* Ag3Co3Sn2 [R3m]: PBE (remark: doubtful) density of states within about 0.2 eV of the Fermi level 0.714 states/eV per atom, spin polarisation near the Fermi level -40.44 %
* GaBNP [P3m1]: PET-OMat-S (machine-learned potential) volume 12 Å³/atom
* CSi₁₁ [C2]: r2SCAN energy of formation 0.1 eV/atom
* Co₂CdZnO₄ [Cm]: PBE (remark: not the ground state) mean distance from the Co site to its 4 nearest neighbours 2.003 Å
* SnSi2O6 [C2], at 8 GPa: LDA longest distance from O to its first shell of neighbours 1.648 Å, change in volume -19.62 %
* MgCuSe₂ [P3m1], +4.5% shear strain between [11-20] and [0001]: PBE computed band gap 0.0 eV
* Al₈P₂As₃Sb₃ [P3m1], -1.2% uniaxial strain along [0001]: r2SCAN energy relative to the unstrained cell 1.552 meV/atom, uniaxial stress, positive in tension -1.673 GPa
* InB₃N₄ [Pmm2]: rev-vdW-DF2 energy of formation -0.2 eV/atom
* MoZrTaTe6, sheet: WC density of states within about 0.2 eV of the Fermi level 0.609 states/eV per atom, spin polarisation near the Fermi level -12.91 %, largest spin moment on one atom 0.221 μB
* Nb₃V₃SnGe [Pmm2]: PET-OMat-S (machine-learned potential) energy of formation -0.1 eV/atom
* Cr6RuRhN2 [P4/mmm]: SevenNet-l3i5 (machine-learned potential) (remark: without LO-TO splitting) top optical phonon 810 cm-1
* Al₃V₃P₈ [R3]: PBE density of states within about 0.4 eV of the Fermi level 0.412 states/eV per atom, spin polarisation near the Fermi level 82.12 %, largest spin moment on one atom 2.498 μB
* Zr₄C₃N [R3̄m], -1.6% biaxial strain in the (10-10) plane: MACE-MPA-0 (machine-learned potential) energy relative to the unstrained cell 12.52 meV/atom, mean in-plane stress, positive in tension -9.845 GPa
* Zr₄Ni₃P₈ [P4̄m2]: PBEsol density of states within about 0.4 eV of the Fermi level 0.389 states/eV per atom
* TaMn₂ [P6₃/mmc]: MACE-MPA-0 (machine-learned potential) volume 13 Å³/atom; vs experimental value: volume = 13.26 Å³/atom (diffraction)
* InAuSb₂ [P4̄m2]: LDA lowest optical phonon at the zone centre (negative if imaginary) 32.14 cm⁻¹
* WReS₂Se₂ [P6̄m2], -1.6% biaxial strain in the (11-20) plane: PBE+D3(BJ) density of states within about 0.2 eV of the Fermi level 0.365 states/eV per atom, energy relative to the unstrained cell 5.064 meV/atom, mean in-plane stress, positive in tension -2.691 GPa
* Na₄Co₃O₆ [Cm]: PBE+U energy of formation -1.5 eV/atom
* ThAu₂Al₂ [P4/nmm], +1.5% biaxial strain in the (110) plane, other dimensions held: PET-OMat-S (machine-learned potential) energy relative to the unstrained cell 6.977 meV/atom, mean in-plane stress, positive in tension 3.547 GPa
* TaVO₅ [Cm]: PBE computed band gap 1.6 eV
* YGaN₂ [P4/mmm]: SevenNet-0 (machine-learned potential) energy of formation -0.8 eV/atom
* Co₂NF [R3m]: LDA volume 10 Å³/atom
* WNi [P4/mmm], -2.4% biaxial strain in the (001) plane: PBE (remark: doubtful: the average over energy may be far from the value at the Fermi level itself, and can even change the other way) density of states within about 0.2 eV of the Fermi level 1.021 states/eV per atom
* ZnGeO₂ [Cmc2₁]: rev-vdW-DF2 mean electron mass 0.35 m_e